First-principles data

compound & space group & system & measured & method & result \\
\hline
O8 Ta2 Ti1 V1 & Imm2, #44 & - & - & PET-OMat-S (machine-learned potential) & softest optical mode frequency at q = 0 (negative if unstable) 71.28 1/cm \\
ordered Mg$_{0.25}$Zn$_{0.75}$O & P3m1, #156 & +4.5% uniaxial strain along [0001] & Mg0.25Zn0.75O (alloy, wurtzite, P63mc): band gap = 3.8 eV (film, 300 K, optical absorption) & GW (G0W0@PBEsol) & calculated lowest direct band-gap energy E$_{dir}$ 2.292 eV \\